Hf₄Nb₄TlGe₈Sb₄Te₄ in Cmmm by r2SCAN+rVV10 -> cell volume per atom 22.0 Å³ per atom
ScH2I in P-3m1 by DFT (r2SCAN) -> cell volume per atom 15.7 Å³ per atom
Ca4SnSiO4 in Pmn21 by DFT (r2SCAN) -> cell volume per atom 18.4 Å³ per atom
Sr8MgAl3Nb4O24 in P4/m by DFT (r2SCAN) -> cell volume per atom 12.0 Å³ per atom
tellurium dioxide in Pbcn by r2SCAN+rVV10 -> cell volume per atom 16.8 Å³ per atom; vs experiment: TeO2 (P41212): volume 14.66 Å³/atom (diffraction)
K₂ZnO₂ in I4/mmm by revTPSS -> cell volume per atom 20.5 Å³ per atom
SrY₃Zn₂Si₂Sb₂ in R3̄m by DFT (r2SCAN) -> cell volume per atom 24.8 Å³ per atom
Sr₂MgGeTe in P6₃/mmc by r2SCAN+rVV10 -> cell volume per atom 31.0 Å³ per atom
(NH₄)₃KSn₄F₁₂ in R3 by DFT (r2SCAN) -> cell volume per atom 13.2 Å³ per atom
tetragonal LiYO₂ by DFT (r2SCAN) -> cell volume per atom 12.8 Å³ per atom; vs experiment: LiYO2 (P21/c): volume 12.87 Å³/atom (diffraction)
K₈Tl₃Ta₂O₆F₉ in I4mm by DFT (r2SCAN) -> cell volume per atom 18.1 Å³ per atom
Cs₂Pd₉Pt₄Rh₂Te₃₀ in P3̄ by r2SCAN+rVV10 -> cell volume per atom 29.1 Å³ per atom
LaSc₇In₈F₄₈ in R3 by r2SCAN0 -> cell volume per atom 16.1 Å³ per atom
Ir₂₄Ge₂O₃ in P1̄ by DFT (r2SCAN) -> cell volume per atom 14.4 Å³ per atom
Ba₂Sr₄Hf₃O₁₀S₂ in Cmce by DFT (r2SCAN) -> cell volume per atom 17.2 Å³ per atom
Cu2Al2Te3Se in C2 by hybrid DFT (HSE06) -> cell volume per atom 26.1 Å³ per atom
LaCo₂Si₂ in P2₁/c by DFT (r2SCAN) -> cell volume per atom 16.6 Å³ per atom; vs experiment: LaCo2Si2 (I4/mmm): volume 16.27 Å³/atom (diffraction)
Ta₉As₂S₆ in P6̄2m by DFT (r2SCAN) -> cell volume per atom 18.0 Å³ per atom
Ru2VSi in Fm-3m, no spin by DFT (r2SCAN) -> cell volume per atom 12.7 Å³ per atom
K₂Na₂GaVN₄ in P2/c by DFT (r2SCAN) -> cell volume per atom 15.4 Å³ per atom
Ta₄Pb in P4/nmm by DFT (r2SCAN) -> cell volume per atom 20.7 Å³ per atom
alpha-lithium gallate by DFT (r2SCAN) -> cell volume per atom 8.8 Å³ per atom; vs experiment: LiGaO2 (Pna21): volume 10.75 Å³/atom (diffraction)
HfGe₂O₆ in P4₂/mnm by DFT (r2SCAN) -> cell volume per atom 10.4 Å³ per atom
ZrTa₈S in P4/nmm by DFT (r2SCAN) -> cell volume per atom 18.3 Å³ per atom